Simulation summary

Formula & Space group & Case & Theory & Remark & V/N [Å^3/atom] & experiment \\
\hline
BI₃ (triiodoborane) & #176 & under 4 GPa & rVV10 & - & 30.4 & BI3 (P63/m) at ambient pressure: volume = 38.48 Å³/atom (diffraction) \\
NiAsS₄ & #12 & - & r2SCAN+rVV10 & - & 18.3 & - \\
NaSe (disodium diselenide) & #194 & - & LDA & - & 23.3 & - \\
ZnPt5P & P4/mmm & - & HSE06 & - & 14.9 & - \\
PtCu₂Al & #119 & - & r²SCAN & - & 13.0 & - \\
KNa₂TlBrCl₃ & #6 & - & PET-OMat-S+D3(BJ) (machine-learned potential) & - & 27.5 & - \\
KNaLiAs & #160 & - & r²SCAN & - & 28.1 & - \\
Mg₃NiO₄ & #221 & ε_[110] = +3%, uniaxial & MACE-MPA-0+D3(BJ) (machine-learned potential) & - & 9.5 & - \\
Ni₃PdCd₈ & #221 & - & r²SCAN & - & 19.7 & - \\
Ga (elemental gallium) & #63 & under 12 GPa & LDA & - & 15.3 & Ga (Cmcm) at ambient pressure: volume = 18.68 Å³/atom (257 K, diffraction) \\
ZrPbO₄ & #88 & - & MS-PBEl & - & 12.5 & - \\
V₄MnOs₅ & #38 & - & PET-OMat-S (machine-learned potential) & - & 13.9 & - \\
LaHfP2 & R-3m & - & r²SCAN & - & 22.1 & - \\
Y2LuInO & P4/mmm & - & PBEsol & - & 20.6 & - \\
AuCd-type MoIr & - & biaxial ε_∥ = +1%, (001) plane & MACE-MPA-0 (machine-learned potential) & - & 15.1 & unstrained MoIr (Pmma): volume = 14.64 Å³/atom (diffraction) \\
NaLuO₂ & #194 & under 4 GPa & rev-vdW-DF2 & - & 12.8 & - \\
PbTiSe₃ & #2 & - & r²SCAN & - & 25.9 & - \\
Nb₃Zn & #221 & - & LDA & - & 16.1 & - \\
Ca₅B₃O₉F & #8 & under 2 GPa & CHGNet 0.3.0 (machine-learned potential) & - & 12.7 & Ca5B3O9F (Cm) at ambient pressure: volume = 12.59 Å³/atom (diffraction) \\
Bi2O2S & Pnnm & at 12 GPa & r²SCAN & - & 16.0 & - \\
HfIr₂B₂ & #139 & - & r²SCAN & - & 12.3 & - \\
NiAgAl & #63 & - & PET-OMat-S (machine-learned potential) & - & 14.6 & - \\
RbGeH3 & R3m & - & PBEsol & - & 16.9 & - \\
TiCu₃ & #221 & - & HSE06 & doubtful & 13.6 & - \\
NiMoO3 & R-3 & +2% biaxial strain in the (0001) plane & r2SCAN+rVV10 & - & 10.3 & - \\
Cd4Zn3S6Se & R3m & -0.5% biaxial strain in the (0001) plane & HSE06 & - & 23.4 & - \\
YCdCu & #107 & - & HSE12s & - & 21.4 & - \\
Al3GaPAsSb2 & Amm2 & - & PBEsol+D3(BJ)-ATM & - & 24.4 & - \\
Na₃AuO & #221 & - & BEEF-vdW & - & 19.9 & - \\
AuAlS2 & R-3m & - & r2SCAN+D3(BJ) & - & 19.0 & - \\
ZrSn₃O₈ & #8 & - & optPBE-vdW & - & 14.8 & - \\
BaAu₂InSn & #119 & - & SCAN+rVV10 & - & 25.3 & - \\